How well do first-principles methods describe B20 MnGe?

Band gap: calculated: HSE12s 0.00 eV; HSE 0.00 eV; GGA-PBEsol 0.00 eV; RPBE 0.00 eV; WC 0.00 eV; optB86b-vdW 0.00 eV; rSCAN 0.00 eV; DFT-LDA 0.00 eV; r2SCAN-L 0.00 eV; N12 0.00 eV; PBEsol+DMFT 0.00 eV; SCAN 0.00 eV; GGA-PBE 0.00 eV; r²SCAN 0.00 eV | measured: 0 eV (a metal, no gap)